K₂CaSnCl₆ (P2₁/c) was studied in HSE06, where its calculated VBM–CBM gap equals 4.62 eV.
Within r2SCAN, the (001) surface of Ca₂SnTe₃ (I4/mmm) is found to have a surface energy of 0.28 J m-2.
Within r2SCAN+rVV10, LiMg₂GaTe₄ (Pmn2₁) is found to have a ΔEf of -0.86 eV atom⁻¹.
When GaAlO3 (alloy, R-3c) is measured, the band gap is 6.45 eV (film, XPS energy-loss onset). GaAlO3 (Pna21) was studied in G0W0 with spin-orbit coupling, where its calculated VBM–CBM gap equals 6.52 eV.